Q: What does DFT (PBEsol) give for NaAlH4 [I41/a]?
A: The energy of formation is -0.15 eV/atom.
Experiment gives it a formation enthalpy of -114 kJ/mol (298.15 K).

Q: What does HSE12s give for a (010)-oriented surface of Pd₂Au₃Sn₂ [No. 12] (film thickness 7.0 Å) (remark: doubtful)?
A: The density of states within about 0.2 eV of the Fermi level is 0.319 states/eV per atom.

Q: What does optPBE-vdW give for a (001)-oriented surface of rock-salt PuSb (film thickness 12.3 Å)?
A: The work function is 4.39 eV.

Task: estimate the r2SCAN+D3(BJ)-ATM+SOC result for the (101) surface of HfV2Ga4 [I4/mmm] (8.0 Å film).
Answer: calculated band gap 0.00 eV
In experiments on bulk HfV2Ga4 (I4/mmm), the band gap is 0 eV (a metal, no gap).

Task: estimate the DFT (r2SCAN) result for indium on the zinc site (InZn) (site 4 of 5) in Mg₃Zn₅S₅Se₃ [No. 6] (1/10 substitution).
Answer: lattice constant a 6.853 Å, lattice constant b 4.000 Å, lattice constant c 13.08 Å, mean distance from the doped site to its 4 nearest neighbours 2.675 Å and change in volume per atom 2.192 %

Q: What does hybrid DFT (HSE06) give for antimony on the silicon site (SbSi) in beta-K2SO4-type Ba₂SiO₄ (1/4 substitution)?
A: The calculated gap between filled and empty levels is 1.821 eV, the net spin moment of the cell is 1 μB and the largest spin moment on one atom is 0.242 μB.

Q: What does BLYP give for Co₂Pt₂Ni₅ [No. 12]?
A: The density of states within about 0.4 eV of the Fermi level is 1.339 states/eV per atom, the spin polarisation near the Fermi level is -59.34 % and the largest spin moment on one atom is 1.773 μB.

Task: estimate the HISS result for Mo substituting for Ge in post-perovskite MgGeO3 [Cmcm] (1 in 6).
Answer: calculated widest gap near the Fermi level 3.173 eV, calculated gap between filled and empty levels 3.173 eV and net spin moment of the cell 2 μB
When undoped MgGeO3 (Pbca) is measured, the optical gap is 5.68 eV (polycrystal, 295 K, diffuse reflectance).

Task: estimate the DFT (r2SCAN) result for a (11-20)-oriented surface of ZrTiNb₂N₄ [No. 156] (film thickness 6.0 Å).
Answer: density of states within about 0.2 eV of the Fermi level 0.586 states/eV per atom

Q: What does DFT (r2SCAN) give for a neutral H vacancy in Ba2NH [R3m] (28-atom cell)?
A: The mean outward shift of the defect site's first shell of neighbours is 0.028 Å and the largest shift of a host atom is 0.039 Å.

Task: estimate the MACE-MPA-0 (machine-learned potential) result for RhCu₄Ag₄ [No. 139].
Answer: volume 15.0 Å³/atom

Task: estimate the DFT-LDA result for MgHg₂ZnSe₄ [No. 121].
Answer: energy of formation -0.56 eV/atom

Q: What does hybrid DFT (HSE06) give for a (100)-oriented surface of SnGe₂Se₂Te [No. 36] (film thickness 8.7 Å)?
A: The mean distance to the nearest neighbour is 2.625 Å, the distance between the film's outermost nuclei is 5.775 Å and the shortest distance between two atoms is 2.483 Å.

Q: What does r2SCAN+rVV10 give for a (001)-oriented surface of PbSeO₄ [No. 14] (film thickness 10.5 Å)?
A: The calculated smallest direct gap is 4.083 eV.
As measured, bulk PbSeO4 (P21/c) has a band gap of 4.3 eV (powder, diffuse reflectance).

Task: estimate the hybrid DFT (HSE06) result for the (10-10) surface of CoNi2Zn [R-3m] (3.6 Å film).
Answer: net moment 0.92 μB/atom

Q: What does WC give for phosphorus on the nitrogen site (PN) (site 2 of 2) in LiCaGaN₂ [No. 14] (1/16 substitution)?
A: The calculated widest gap near the Fermi level is 2.040 eV and the calculated gap between filled and empty levels is 2.040 eV.

Q: What does DFT (r2SCAN) give for Mg₁₅PTe₁₆ [No. 160]?
A: The largest spin moment on one atom is 0.485 μB.

Task: estimate the hybrid DFT (HSE06) result for a (010)-oriented surface of Sc₂BiSbO₈ [No. 65] (film thickness 10.4 Å).
Answer: calculated band gap 2.24 eV

Task: estimate the DFT (r2SCAN) result for the (110) surface of Ca2LaNi [P4mm] (5.0 Å film).
Answer: work function 2.70 eV

Q: What does r2SCAN+rVV10 give for gold on the nickel site (AuNi) in Ru₃Ni [No. 187] (1/9 substitution)?
A: The substitution energy is 0.47 eV.

Task: estimate the GAM result for a neutral platinum vacancy defect (VPt) in a sheet of AcPtI (24 atoms per supercell).
Answer: ionization energy 4.15 eV

Task: estimate the hybrid DFT (HSE06) result for a neutral O vacancy (next to 2 Hf) in Ba3Hf2VO9 [P-3m1] (30-atom cell, from the pure elements) (remark: doubtful: it includes the strain energy of another functional's geometry).
Answer: defect formation energy 5.20 eV

Task: estimate the HSE12s result for a neutral copper interstitial (Cuᵢ) in H₄CoO₂Br₂ [No. 12] (27 atoms per supercell) (remark: doubtful).
Answer: calculated widest gap near the Fermi level 2.252 eV

Q: What does DFT (PBEsol) give for a neutral titanium vacancy defect (Va_Ti) in TiVCrMn [No. 216] (32-atom simulation cell, with respect to the elemental phases)?
A: The defect formation energy is 3.90 eV.

Task: estimate the hybrid DFT (HSE06) result for In2GaAlO6 [P1].
Answer: calculated band gap 3.01 eV

Task: estimate the DFT (r2SCAN) result for a (110)-oriented surface of BaCd₂ [No. 74] (film thickness 8.8 Å).
Answer: surface energy 0.63 J/m2

Q: What does PET-OMat-S (machine-learned potential) give for MgSc4PtCu2 [R-3m]?
A: The lowest optical phonon at the zone centre (negative if imaginary) is 43.25 cm⁻¹.

Task: estimate the DFT (r2SCAN) result for cobalt on the iron site (CoFe) (site 4 of 4) in Fe₄PtPd₂Ni₃ [No. 99] (with 25% cobalt).
Answer: density of states within about 0.4 eV of the Fermi level 0.788 states/eV per atom, spin polarisation near the Fermi level -57.72 %, net spin moment of the cell 14.13 μB and largest spin moment on one atom 3.187 μB

Task: estimate the DFT (r2SCAN) result for gallium on the aluminum site (GaAl) (5-fold site) in La₂Ag₂Al₃ [No. 12] (1/12 substitution).
Answer: substitution energy -0.25 eV

Q: What does DFT-LDA give for the (110) surface of HfAgCuIn [F-43m] (13.8 Å film) (remark: doubtful: the cells may differ in a second way, such as a distortion that only some of them made, so their differences needn't come from the stated change)?
A: The work function is 4.56 eV.

Task: estimate the DFT (PBEsol) result for iron on the cobalt site (FeCo) in CoC₄N₆ [No. 58] (1/4 substitution).
Answer: substitution energy -0.52 eV

Q: What does hybrid DFT (HSE06) give for NaAg11Sb4O16 [P2]?
A: The density is 7.227 g/cm³, the mean distance to the nearest neighbour is 2.107 Å, the lattice constant a is 7.104 Å, the lattice constant b is 7.200 Å, the lattice constant c is 8.772 Å and the β of the conventional cell is 90.28 °.